Calculated properties

formula & space group & system & method & remark & result & experiment \\
\hline
W3MoS8 & Pmm2 & - & rVV10 & - & E_f -0.92 eV/atom & - \\
Cu2InO6Sb & R3, rhombohedral & - & TASK & - & total magnetic moment per atom 0.20 μB/atom & - \\
ordered Cs1.5Rb0.5Se & P-4m2, tetragonal & at 0.5 GPa & DFT (PBEsol) & - & minimum optical phonon frequency ω_min at the Γ point (imaginary modes negative) 42.92 cm⁻¹; average electronic part of the relative permittivity 3.667; polarization-averaged long-wavelength refractive index 1.915; Δn (n_e − n_o) 0.000 & - \\
chromium disilicide & Fddd, orthorhombic & +2% biaxial strain in the (001) plane & HSE06 hybrid DFT & - & longest Si bond length in the first coordination shell 2.585 Å; ε_⊥ (normal to the (001) plane) -1.734 % & - \\
Ga2InNb3Ru6 & Immm, orthorhombic & - & HSE06 hybrid DFT & - & ω_max(Γ) of the simulation cell 256.1 cm⁻¹ & - \\
ScAgGa2 & P4/mmm & - & OFR2 & - & E_f -0.39 eV/atom & - \\
La2MgO6Ti & C2/m, monoclinic & +2.4% uniaxial strain along [001] & CHGNet 0.3.0+D3(BJ) (machine-learned potential) & - & volume 12.2 Å^3/atom & unstrained La2MgO6Ti (P21/c): volume 12.10 Å³/atom (diffraction) \\
I6VZr & P-31m, trigonal & at 2 GPa & HSE06+D3(BJ) & not the ground state & max. atomic spin moment m_s 2.545 μB & - \\
TiPtAg & P4/nmm & - & HSE06 hybrid DFT & - & density of states within about 0.2 eV of the Fermi energy 0.298 states/eV per atom & - \\
GeNi2PrSi & Cmcm, orthorhombic & - & DFT (PBEsol) & not the ground state & E_f -0.77 eV/atom & - \\
ordered Mg0.25Zn0.75S & P-4m2, tetragonal & - & r2SCAN meta-GGA & - & density ρ 3.563 g/cc; ⟨d_NN⟩ 2.353 Å; lattice parameter a 3.853 Å; c-axis length 10.94 Å; mean bond length between the Mg site and its 4 nearest neighbours 2.428 Å & - \\
Ta3NbV6Al2 & R3m & - & DFT (PBEsol) & - & polycrystalline longitudinal elastic wave velocity v_l 5.616 km s⁻¹; v_t (polycrystal) 2.868 km s⁻¹; θ_D from the mean sound velocity 389.6 K & - \\
ordered Mg0.5Cd0.5S & R3m, rhombohedral & +0.5% uniaxial strain along [0001] & r2SCAN meta-GGA & - & mean ε_trans -0.149 % & - \\
CoCuMo & P4/nmm, tetragonal & - & PET-OMat-S (machine-learned potential) & - & minimum optical phonon frequency ω_min at the Γ point (imaginary modes negative) 83.72 cm⁻¹ & - \\
Hf4ZnCu & P4/mmm & - & DFT (PBEsol) & - & density of states within about 0.2 eV of the Fermi energy 0.730 states/eV per atom; VRH shear modulus G 53.72 GPa; Young's modulus (Voigt–Reuss–Hill average) 140.8 GPa; stiffness matrix element C11 191.5 GPa; stiffness matrix element C12 81.11 GPa; stiffness matrix element C13 103.4 GPa & - \\
AgMg2Y & F-43m, cubic & - & DFT (PBEsol) & - & θ_D from the mean sound velocity 277.7 K & - \\
Ca4OPSb & I4mm, tetragonal & - & AM05 & - & theoretical direct gap E_g,dir 1.276 eV & - \\
CSi2Sn & Fmm2, orthorhombic & - & PET-MAD-S 1.6 (machine-learned potential) & - & volume 18.5 Å^3/atom & - \\
CsKSSb2SeTe2 & P1, triclinic & - & r2SCAN meta-GGA & - & effective mass of electrons 0.86 m_e & - \\
Mo5Ta & Cmmm, orthorhombic & -1% biaxial strain in the (001) plane & rMS-RPBEl & - & theoretical bandgap energy 0.00 eV & - \\
beta-lead(II) oxide & - & -0.5% biaxial strain in the (100) plane & r2SCAN+rVV10 & - & minimum optical phonon frequency ω_min at the Γ point (imaginary modes negative) 58.82 cm⁻¹ & - \\
I3Mg3P & Pm, monoclinic & - & PBEsol+D3(BJ) & doubtful: it includes the strain energy of another functional's geometry & E_f -1.01 eV/atom & - \\
HfAs & R3m & - & LAK & - & density of states within about 0.2 eV of the Fermi energy 0.178 states/eV per atom & - \\
chalcopyrite copper gallium sulfide & - & - & DFT-LDA & - & E_f -0.70 eV/atom & - \\